How well do first-principles methods describe BaCuV2O7 (Pnma)?

### Volume
| source | value | notes |
|---|---|---|
| experiment | 14.17 Å³/atom | diffraction |
| r²SCAN | 14.08 Å³/atom | calculated |
| r2SCAN+U | 14.15 Å³/atom | calculated |